First-principles data

Task: estimate the PBE+D3 result for RbK5Cl6 [C2/m] (+2.25% biaxial strain in the (100) plane).
Answer: V/N 34.5 Å³/atom

Task: estimate the PBE result for HfZrTiN3 [P-6m2, hexagonal].
Answer: V/N 11.2 Å³/atom

Task: estimate the PBE+D3(BJ) result for TaMoS3Se [P-3m1, trigonal] (under uniaxial strain of +1.2% in the [11-20] direction).
Answer: electronic density of states near the Fermi level (within about 0.4 eV) 0.332 states/eV per atom, ΔE vs. the undeformed cell 1.369 meV atom⁻¹ and uniaxial tensile stress (negative in compression) 2.073 GPa

Q: What does SevenNet-0 (machine-learned potential) give for InCuO [Pma2] (at 4 GPa)?
A: The V/N is 15.2 Å³/atom.

Q: What does PBEsol give for ordered HgSe0.4Te0.6 [I-4m2, tetragonal]?
A: The D_calc is 7.927 g/cm3, the average distance from each atom to its closest neighbor is 2.738 Å, the unit cell dimension a is 4.529 Å, the c lattice constant is 31.53 Å and the ⟨d⟩ from the Hg site to its 4 NNs is 2.760 Å.

Task: estimate the HSE06 result for TaVO5 [Pm, monoclinic].
Answer: calculated smallest direct gap 2.433 eV

Q: What does PBE give for Sr2RuZrO6 [P4/mmm, tetragonal]?
A: The E_f is -2.52 eV per atom.

Q: What does PBEsol give for Cd2HfZrO6 [P4/mmm, tetragonal]?
A: The D_calc is 7.253 g/cm3, the average distance from each atom to its closest neighbor is 2.201 Å, the unit cell dimension a is 5.761 Å, the c lattice constant is 4.074 Å and the ⟨d⟩ from the Cd site to its 12 NNs is 2.881 Å.

Q: What does GW (G0W0 from PBE) give for TiSiO4 [P-6m2, hexagonal] (under uniaxial strain of +3% in the [1-100] direction)?
A: The calculated smallest direct gap is 7.158 eV.

Task: estimate the PBEsol result for Ga3AsSb2 [P3m1, trigonal] (under uniaxial strain of +2.4% in the [1-100] direction).
Answer: unit cell dimension a 4.291 Å, c lattice constant 10.29 Å, D_calc 5.423 g/cm3, average distance from each atom to its closest neighbor 2.553 Å, minimum first-shell distance around Sb 2.619 Å and longest Sb bond length in the first coordination shell 2.654 Å

Task: estimate the r²SCAN result for Cs4CdPb3Br12 [Im-3m, cubic] (remark: doubtful).
Answer: directionally averaged hole effective mass (harmonic mean) 0.306 m_e

Task: estimate the PBEsol result for MoReSe4 [P-6m2, hexagonal].
Answer: electronic density of states near the Fermi level (within about 0.2 eV) 0.673 states/eV per atom

Task: estimate the PBEsol result for NiRu [R-3m, rhombohedral].
Answer: V/N 12.0 Å³/atom

Task: estimate the PBE result for PbNi3SnS2 [R-3m, rhombohedral] (remark: without LO-TO splitting).
Answer: ω_max(Γ) 360 cm^-1

Q: What does PBE give for PdNi3Ge4 [Pm, monoclinic]?
A: The unit cell dimension a is 5.505 Å, the b lattice parameter is 3.519 Å, the c lattice constant is 5.980 Å, the D_calc is 8.213 g/cm3, the average distance from each atom to its closest neighbor is 2.395 Å and the conventional-cell β is 90.24 degrees.

Task: estimate the PBEsol result for In3PAsSb [P3m1].
Answer: V/N 29.3 Å³/atom

Task: estimate the PBE result for In2GaAlSb4 [Pmm2, orthorhombic].
Answer: bulk modulus B_0 41 GPa

Task: estimate the SevenNet-0+D3(BJ) (machine-learned potential) result for HfGeSi2O8 [Cmm2].
Answer: lowest zone-centre optic mode frequency (negative when imaginary) 91.84 cm^-1

Task: estimate the PBEsol result for In8O8STe3 [P4/mmm, tetragonal].
Answer: V/N 16.9 Å³/atom

Task: estimate the PBE result for SiWO5 [Pm] (+1.5% biaxial strain in the (001) plane).
Answer: calculated energy band gap 2.50 eV

Task: estimate the SCAN result for TaW [Cmm2, orthorhombic].
Answer: electronic density of states near the Fermi level (within about 0.2 eV) 0.697 states/eV per atom

In experiments on HgS (P3121), the band gap is 2.1 eV (red form).
Task: estimate the r²SCAN result for rock-salt HgS [Fm-3m] (started as R3m).
Answer: calculated energy band gap 0.00 eV

Q: What does PET-OMAD-S (machine-learned potential) give for YAlO3 [R-3, rhombohedral] ((0001) plane strained biaxially by +1.5%)?
A: The ΔE vs. the undeformed cell is 6.376 meV atom⁻¹ and the average in-plane stress (σ_xx + σ_yy)/2 (tensile > 0) is 5.857 GPa.

Task: estimate the PBE result for Sr2TiCrO6 [P4/mmm, tetragonal].
Answer: V/N 11.8 Å³/atom

Task: estimate the PET-OMAD-S (machine-learned potential) result for AlBN2 [Amm2, orthorhombic] (remark: doubtful: it includes the strain energy of another functional's geometry).
Answer: E_f -0.86 eV per atom

Q: What does PET-OMAD-S (machine-learned potential) give for In2BPSb2 [P3m1] (remark: without LO-TO splitting)?
A: The ω_max(Γ) is 531 cm^-1.

Measurements on unstrained Ti4AlN3 (P63/mmc) find a volume of 11.33 Å³/atom (diffraction).
Q: What does PET-MAD-S 1.6 (machine-learned potential) give for Ti4AlN3 MAX phase ((0001) plane strained biaxially by -2%)?
A: The V/N is 11.0 Å³/atom.

Q: What does PBE give for Lu4AlNbO10 [Cc, monoclinic] ((100) plane strained biaxially by -2.4%)?
A: The V/N is 14.1 Å³/atom.

Q: What does MACE-MPA-0 (machine-learned potential) give for Zr4Co7Ge6 [Im-3m, cubic] (under uniaxial strain of -1.5% in the [001] direction)?
A: The V/N is 14.5 Å³/atom.

Task: estimate the PET-MAD-S 1.6 (machine-learned potential) result for Co2GaAl [P4/mmm] (-0.8% biaxial strain in the (100) plane).
Answer: V/N 11.2 Å³/atom

Task: estimate the MACE-MPA-0 (machine-learned potential) result for In2GaP3 [Cc, monoclinic].
Answer: G_VRH 32.92 GPa, Young's modulus (Voigt–Reuss–Hill average) 85.70 GPa, maximum zone-centre phonon frequency ω_max of the modelled cell 334.0 cm^-1 and ΔE vs. Imm2 order -1.364 meV atom⁻¹

Task: estimate the LDA result for HfZr2TiO8 [Pm, monoclinic].
Answer: V/N 19.4 Å³/atom